Calculated properties

2H-silicon carbide, +1.5% equibiaxial strain in (10-10)
functional: CHGNet 0.3.0 (machine-learned potential)
strain energy per atom: 4.236 meV/atom
mean biaxial stress (tension positive): 4.594 GPa

copper magnesium hafnium oxide (Cu₂MgHfO₄) in P-3m1, #164
functional: GGA-PBEsol
remark: doubtful: the gap is so narrow that the bands may be crossed or inverted
calculated E_g: 0.11 eV

zirconium lithium aluminum carbide (Zr₄LiAlC₂) in P-6m2, #187
functional: PET-OMat-S (machine-learned potential)
bulk modulus K: 66 GPa

Sr-Mg-Bi compound SrMg₂Bi₂ in P-3m1, #164, [11-20] axis strained uniaxially by +2.4%
functional: PET-OMAD-S+D3(BJ) (machine-learned potential)
strain energy per atom: 2.804 meV/atom
uniaxial tensile stress (negative in compression): 1.294 GPa

NaCl-type cesium chloride
functional: r²SCAN+D4
volume per atom: 42.5 Å³ per atom
measured: volume = 43.24 Å³/atom (diffraction)

1T-platinum disulfide in P-3m1, #164
functional: LDA
remark: doubtful: it relaxed to a cell whose proportions differ from the given one's by over 8%
volume per atom: 16.5 Å³ per atom
measured: volume = 18.26 Å³/atom (diffraction)

cubic perovskite PbSnO3 in Pm-3m, at 2.5 GPa
functional: GGA-PBEsol
volume per atom: 13.3 Å³ per atom
measured: PbSnO3 (Fd-3m) at ambient pressure: volume = 15.39 Å³/atom (diffraction)

tantalum carbide (Ta₆C₅) in C2/m, #12, lattice fixed to that of W₆C₅
functional: LDA
density of states within about 0.4 eV of the Fermi energy: 0.293 states/eV per atom